Simulation summary

## W in Cccm
DFT-PBEsol results
average volume per atom: 16.1 Å^3/atom
expt.: W (Im-3m): volume = 15.85 Å³/atom (diffraction)